Calculated properties

[GGA-PBE] 4H-silicon carbide (remark: doubtful: it includes the strain energy of another functional's geometry): ΔH_f = -0.3 eV/atom; vs experiment: formation enthalpy -66.6 kJ/mol (4H)
[r²SCAN] simple cubic bismuth (remark: doubtful): ⟨v_F⟩ = 17.14 10⁵ m/s
[GGA-PBEsol] Co2NiSi6 [I4/mmm, No. 139], +1.2% biaxial strain parallel to (001): average volume per atom = 13 A^3/atom
[GGA-PBEsol] β-GaAlO3 [C2/m], +1.5% uniaxial strain along [010]: effective mass of electrons = 0.29 m₀
[GGA-PBEsol] InGaSeTe [Ima2], -1% biaxial strain in the (001) plane: distance from gallium to the furthest atom in its first coordination sphere = 2.649 angstrom, perpendicular strain ε_⊥ along the (001) normal = 0.807 %
[GGA-PBE] Mg5In [P-62m, No. 189], -0.75% uniaxial strain parallel to [0001] (remark: doubtful): DOS within ~0.2 eV of E_F = 0.436 states/eV per atom
[GGA-PBEsol] SnSi3Ge4 [I-42m], +3.6% shear strain between [001] and [110]: mean nearest-neighbour (NN) spacing = 2.417 angstrom, shortest Sn–neighbor distance in the first coordination shell = 2.589 angstrom, distance from tin to the furthest atom in its first coordination sphere = 2.622 angstrom
[GGA-PBE] Co4NiSi10 [C2/m, No. 12], uniaxial ε_[001] = +1.6%, ε_⊥ = 0: DOS within ~0.4 eV of E_F = 0.298 states/eV per atom, E(ε) − E(0) = 2.544 meV per atom, uniaxial stress (+ tensile, − compressive) = 3.838 GPa
[GGA-PBEsol] GeSi6 [R3m], -1% biaxial strain in the (0001) plane: cell parameter a = 3.827 angstrom, lattice constant c = 66.51 angstrom, mass per unit volume = 2.847 g/cm³, mean nearest-neighbour (NN) spacing = 2.349 angstrom, shortest Ge–neighbor distance in the first coordination shell = 2.363 angstrom, distance from germanium to the furthest atom in its first coordination sphere = 2.397 angstrom
[DFT-LDA] Ni6Si2Ge [P-6], at 20 GPa: DOS within ~0.2 eV of E_F = 0.382 states/eV per atom
[GGA-PBEsol] B1 cesium chloride: average volume per atom = 41 A^3/atom; vs experiment: volume 43.24 Å³/atom (diffraction)
[optB88-vdW] Pt4Mn3Al [Im-3m, No. 229], lattice parameters set to Ni4Mn3Al values: magnetization M = 1.4 μB/atom
[r²SCAN] Cd3Al [P4/mmm] (remark: doubtful): ⟨v_F⟩ = 10.42 10⁵ m/s
[GGA-PBE] TiNiGe [F-43m, No. 216], lattice parameters set to TiNiSn values: bulk modulus K = 69 GPa
[DFT-LDA] ordered Hf0.5Zr0.5O2 [P-4m2, No. 115], +1.6% biaxial strain parallel to (001): E(ε) − E(0) = 10.36 meV per atom, mean in-plane stress (negative in compression) = 9.393 GPa
[GGA-PBEsol] Ag2Se [Cmce], on the lattice of Ag2Te: DOS within ~0.2 eV of E_F = 0.082 states/eV per atom